Calculated properties

Sr₂FeTaO₆ (P4/mmm) by r²SCAN (remark: doubtful: the k-mesh, or the interpolation on it, may be too coarse) => largest on-site spin moment 3.995 μB
MgVO₃ (Cmcm), -2% isotropic strain within the (010) plane by r²SCAN => largest on-site spin moment 1.022 μB, median energy of optical excitations 7.418 eV, strain energy Es 7.786 meV atom⁻¹, average in-plane normal stress (+ tensile, − compressive) -4.396 GPa
CsK₂MnSe₄ (I4̄2m), FM configuration by HSE => largest on-site spin moment 2.839 μB
Rb₂NaFeBr₆ (Fm3̄m) by HSE (remark: not the ground state) => largest on-site spin moment 4.035 μB
O (P4₁2₁2) by rVV10+SOC => largest on-site spin moment 0.810 μB, highest atom-resolved orbital moment mL in absolute value 0.001 μB
Au4CoSn2S7 (C2) by r²SCAN (remark: not the ground state) => largest on-site spin moment 2.363 μB
CuMnO₂ (P1̄) by GGA-PBEsol => largest on-site spin moment 3.474 μB [observed: ordered moment 3.05 μB (triclinic, magnetically ordered, powder, for Mn, earlier neutron diffraction)]
Cu₂Cr₃SbSe₈ (R3̄m), collinear up-up-down state by WC => largest on-site spin moment 2.589 μB, relative energy (ferromagnetic start = 0) 48.20 meV per Cr atom
Zr₂TiVS₈ (P3̄m1), at 4 gigapascals by r²SCAN+D3(BJ) => largest on-site spin moment 1.284 μB
CsVCl₃ (P6₃/mmc), +1% isotropic strain within the (0001) plane by PBEsol+U (remark: doubtful: the run may have ended in a false, metastable or unconverged electronic or spin state) => largest on-site spin moment 2.044 μB [observed: unstrained CsVCl3 (CsNiCl3 type, P63/mmc): ordered moment 1.97 μB (for V)]
VF₃ (C2/m) by r²SCAN+D3(BJ)+SOC => largest on-site spin moment 1.885 μB, highest atom-resolved orbital moment mL in absolute value 0.043 μB
TiMnRuAl (F4̄3m), FM configuration by GGA-PBEsol => largest on-site spin moment 1.916 μB, D(E) averaged from about 0.4 eV below to about 0.4 eV above EF 0.835 states/eV per atom, spin polarisation near the Fermi level -76.99 %
FeIn₂S₄ (I4̄), under biaxial strain of -1.5% in the (110) plane, other dimensions fixed by HSE => largest on-site spin moment 3.546 μB, strain energy Es 3.257 meV atom⁻¹, average in-plane normal stress (+ tensile, − compressive) -1.320 GPa
C8H32B6CrO2 (P21/c), at 3 GPa by TASK (remark: not the ground state; doubtful: the run may have ended in a false, metastable or unconverged electronic or spin state) => largest on-site spin moment 2.115 μB
GeMn₂F₆ (P3̄1m) by HLE17 => largest on-site spin moment 4.708 μB
Ba₂MnP₂O₈ (C2/m), -0.8% isotropic strain within the (001) plane by GAM => largest on-site spin moment 4.536 μB